[DFT (r2SCAN)] Li3PS4 (space group P-43m): formation energy = -1.07 eV/atom
[hybrid DFT (HSE06)] Ac3BiSe3 (space group R3c, no. 161): calculated least direct gap = 1.13 eV
[G₀W₀@r2SCAN, before the exciton] MgP2H4 (space group P-4m2, no. 115): calculated band gap by G0W0, before the exciton = 5.46 eV
[DFT (r2SCAN)] Sr2ScUO6 (space group Fm-3m): largest atomic moment = 0.86 μB, magnetisation = 0.00 T, lead of parallel spins over the best other order = 0.0 meV per magnetic atom
[DFT (r2SCAN)] BaAc2O4 (space group P6_3/mmc, no. 194): calculated band gap = 3.50 eV
[DFT (PBE)] fluorite-type lead difluoride: volume = 18.0 Å³/atom; vs measured: volume = 17.38 Å³/atom (diffraction)
[r2SCAN+U] LiCoMnO4 (space group Imma, no. 74), element: Li: energy above rivals once emptied of Li = 152 meV per atom
[HSEsol] TlAcSe2 (space group Amm2, no. 38): volume = 28.1 Å³/atom